Computed values

Formula, Symmetry, System, Method, Result, expt.
monoclinic MoAlO4F, C2/c, -, HSE06, mean atomic volume 13.9 Å^3/atom, -
orthorhombic Ag3Hf2B3, Cmcm, -, r²SCAN, mean atomic volume 13.4 Å^3/atom, -
tetragonal AlCd2CuSe4, I-42m, "light: lamp, lifetime: 1, gap: HSE06, bands: semilocal", "HSE06, with r²SCAN's spin-orbit correction", calculated band gap E_g in the photovoltaic cell 1.73 eV, -
monoclinic CoBi2Te5, C2, -, r²SCAN+rVV10, net spin moment 0.00 μB/atom, -
monoclinic WRu2O6, C2/m, -, r²SCAN, mean atomic volume 10.4 Å^3/atom, -
ScTiCo2Be18Si4, I4/mcm, -, PBEsol, E_form -0.23 eV/atom, -
rhombohedral CrB2, R-3m, "double counting: fixed, bands: r2scan, kelvin: 600", "r²SCAN+DMFT at 600 K with a fixed double counting, paramagnetic", DMFT-calculated electronic gap of the paramagnet 0.0 eV; largest screened local moment along one axis from paramagnetic DMFT 1.00 μ_B; largest equal-time local moment along one axis in DMFT 2.11 μ_B, "CrB2 (P6/mmm): band gap 0 eV (a metal, no gap)"
rhombohedral In3Y2N5, R3m, -, r²SCAN, density ρ 6.32 g/cc; E_compound − E_competing phases 221 meV per atom; cohesive energy of the solid 4.56 eV/atom; density of states at the Fermi level 0.01 per eV per atom, -